Crystal; Symmetry; Case; experimental value; Method; Result
KLiSi2O5; P21, monoclinic; -; volume = 12.99 Å³/atom (150 K, diffraction); r²SCAN; volume 13.3 Å³/atom
Hg2AuTe2F; P21, monoclinic; -; -; HSE; calculated band gap 1.92 eV
Pb7Mn2O11; R3, rhombohedral; -; -; r2SCAN+U; calculated band gap 0.99 eV
TiTaNb2; Fm-3m, cubic; -; -; GGA-PBE; calculated band gap 0.00 eV
Ba3AsAt3; Pmmm; -; -; r²SCAN; calculated band gap 1.42 eV
TlSbSe2; P-1; -; TlSbSe2 (monoclinic, P21): band gap = 0.82 eV (single crystal); HSE; calculated least direct gap 1.42 eV
Li4CuCl5; C2/m, monoclinic; -; -; GGA-PBEsol; volume 16.1 Å³/atom
FeI2; Ibam, orthorhombic; -; -; r2SCAN+rVV10; calculated least direct gap 1.12 eV
Cs2NaInH6; R-3m, rhombohedral; gap: G0W0, wavelength: 589, thickness: 500; -; r2SCAN with independent particles and G0W0's gap, at long wavelengths; "long-wave refractive index by independent particles 1.78; long-wave birefringence by independent particles 0.003"
Cs2TiTe3; Cmcm; -; -; GGA-PBE; volume 53.4 Å³/atom
SrCrBi; P4/nmm; -; -; r²SCAN; volume 29.4 Å³/atom
SrSi2S5; Fd-3m, cubic; start: r²SCAN; -; GW (G0W0@r2SCAN); calculated band gap 4.53 eV
Ca2SCl2; P-3m1, trigonal; -; -; r2SCAN+rVV10; "density 2.39 g/cm³; energy above competing phases 19 meV/atom; cohesive energy 4.69 eV/atom"
CsKCoO3; P21/m, monoclinic; -; -; r2SCANh; "largest atomic moment 2.90 μB; magnetisation 0.00 T; lead of parallel spins over the best other order -291 meV per magnetic atom"
orthorhombic ZnSnN2; Pna21, orthorhombic; species: N2; -; r²SCAN; "mean energy to give off all its N2 0.34 eV per molecule; mass that it can give off as N2 13.2 %"
Y2Pt2GeI; R-3m, rhombohedral; non-spin-polarized; -; HSE06+D3; formation energy -1.10 eV/atom
CsAg2F7; C2/c, monoclinic; -; -; r²SCAN; "density 4.51 g/cm³; energy above competing phases -11 meV/atom; cohesive energy 2.89 eV/atom"
CuCd2GaSe4; I-42m, tetragonal; -; -; r2SCANh; volume 25.1 Å³/atom
ScReC2; P63/mmc, hexagonal; -; -; GGA-PBE; "density 9.82 g/cm³; cohesive energy 7.27 eV/atom; states at Fermi level 0.06 per eV per atom"
Pb(OH)2; Cmc21, orthorhombic; -; -; r2SCAN+rVV10; volume 11.7 Å³/atom
Y2HfO5; Cmcm, orthorhombic; -; -; HSE; formation energy -3.69 eV/atom
EuHgSn; P63mc, hexagonal; -; -; r²SCAN; calculated band gap 0.00 eV
CsSbCl6; R-3, rhombohedral; -; -; GGA-PBE; magnetic moment 0.00 μB/atom
BeSO4·4H2O; P-4m2, tetragonal; -; BeH8SO8 (I-4c2): volume = 9.55 Å³/atom (diffraction); r2SCAN+rVV10; volume 9.5 Å³/atom